Simulation summary

Formula; Symmetry; System; Method; Remark; Result; experiment
C2 Mo3 N2 Nb1; P3m1, no. 156; substitutional S on the N site (next to 3 Mo and 3 Nb), +1.2% biaxial strain in the (0001) plane, 1/8 doping; rev-vdW-DF2; -; DOS within ~0.4 eV of EF 0.303 states/eV per atom; -
beta-silicon nitride; -; -; WC; doubtful: it includes the strain energy of another functional's geometry; enthalpy of formation -1.23 eV atom⁻¹; formation enthalpy = -828 kJ/mol (powder, 298.15 K, fluorine combustion calorimetry)
Cd2 S1 Se1; P3m1, no. 156; neutral interstitial Cu atom, 36 atoms per supercell, pure elements as reference; revPBE; doubtful: it includes the strain energy of another functional's geometry; defect formation enthalpy ΔHf 2.32 eV; -
O8 Si1 Zr3; P-43m, no. 215; neutral vacant Zr site, 48-atom host supercell; r2SCAN+rVV10; -; "total magnetic moment per cell 4 Bohr magnetons; largest local magnetic moment (spin contribution) 0.656 Bohr magnetons"; -
Cu1 Li1 Pb1; P6_3/mmc, no. 194; -; GGA-PBE; -; atomic volume 18.8 Å³ per atom; -
Co3 Ir1 Si4; R3, no. 146; neutral Si antisite on the Co site, 32-atom host supercell; GGA-PBE; -; calculated electronic gap between occupied and empty levels 0.000 eV; -
Cd4 Se3 Te1; Cm, no. 8; substitutional As on the Se site (site 2 of 3), 1 of 12 replaced; GGA-PBEsol; -; "calculated widest gap in the density of states around EF 0.241 eV; calculated electronic gap between occupied and empty levels 0.000 eV"; -
Al3 O6 Sc1; R3, no. 146; -; GGA-PBEsol; -; B0 218 GPa; -